DFT results

| Compound | Symmetry | Theory | Result | experimental value |
|---|---|---|---|---|
| Bi1 Cd1 Cl1 S2 | Pnma, No. 62 | DFT-HSE06 | computed VBM–CBM gap 2.78 eV | - |
| Ir1 Pd2 Sn3 Y3 | P-62m, No. 189 | DFT-r2SCAN | d_NN(Ir–Sn) 2.77 Å; d_NN(Pd–Sn) 2.83 Å; d_NN(Y–Ir) 3.01 Å | - |
| Ag1 Ca1 Ge2 O6 | C2/c, No. 15 | DFT-r2SCAN | Ag-site V_zz -4.01 ×10²¹ V/m²; Ag quadrupolar asymmetry parameter η_Q 0.79; Ca-site V_zz 0.94 ×10²¹ V/m²; Ca quadrupolar asymmetry parameter η_Q 0.90; unsigned quadrupole coupling constant (QCC) of Ca 0.928 MHz; highest-frequency Ca NQR line 0.181 MHz | - |
| scheelite-type KReO4 | - | DFT-r2SCAN | bulk modulus divided by modulus of rigidity 1.85; speed of sound (longitudinal) 3.04 km s⁻¹; shear sound velocity 1.70 km s⁻¹; v_m 1.89 km s⁻¹; Debye temperature θ_D 220 K; lower limit of lattice thermal conductivity 0.54 W/mK | - |
| K3Gd(C2O4)3·3H2O | P-1, No. 2 | r²SCAN+rVV10 | mean Bader effective charge Q_B of K 0.89 e; mean Bader effective charge Q_B of Gd 2.27 e; mean Bader effective charge Q_B of H 0.62 e; mean Bader effective charge Q_B of C 1.74 e; mean Bader effective charge Q_B of O -1.28 e | - |
| Co6 Ga5 Sc1 | Cmmm, No. 65 | DFT-r2SCAN | plasma frequency 3.52 eV; Fermi velocity v_F (rms) 4.37 ×10⁵ m/s; product of electrical resistivity ρ and carrier mean free path λ 18.3 ×10⁻¹⁶ Ω m²; smallest intraband plasma frequency 2.36 eV; maximum plasma energy ħω_p 4.24 eV; product of bulk resistivity and mean free path (ρ_0λ) along the optimal axis 12.8 ×10⁻¹⁶ Ω m² | - |
| Cs1 Gd1 Mg1 Se3 | Cmcm, No. 63 | DFT-HSE06 | computed VBM–CBM gap 3.28 eV | - |
| Tl3Nd2DyS6 | C2/m | r²SCAN+rVV10 shifted to the HSE06 gap | static refractive index n(0) 2.59; high-frequency relative permittivity 6.70; refractive index n (λ = 589 nm) 2.78; long-wavelength Δn 0.043; optical anisotropy Δn (589 nm) 0.055; direct optical absorption onset E_onset at 1 μm⁻¹ 3.01 eV | - |
| Ca3 Ge1 | P2_1/m, No. 11 | DFT-r2SCAN | mean atomic volume 33.4 Å³/atom | - |
| Mn1 O9 Ra3 Ta2 | P-3m1, No. 164 | r²SCAN+U | mean atomic volume 14.6 Å³/atom | - |
| Cs4 F6 Pb1 | R-3c, No. 167 | DFT-r2SCAN | mean Bader effective charge Q_B of Cs 0.90 e; mean Bader effective charge Q_B of Pb 1.52 e; mean Bader effective charge Q_B of F -0.85 e | - |
| Ga1 Nd4 S9 Sb1 | Aea2, No. 41 | DFT-r2SCAN | mean atomic volume 23.8 Å³/atom | volume = 23.14 Å³/atom (293 K, diffraction) |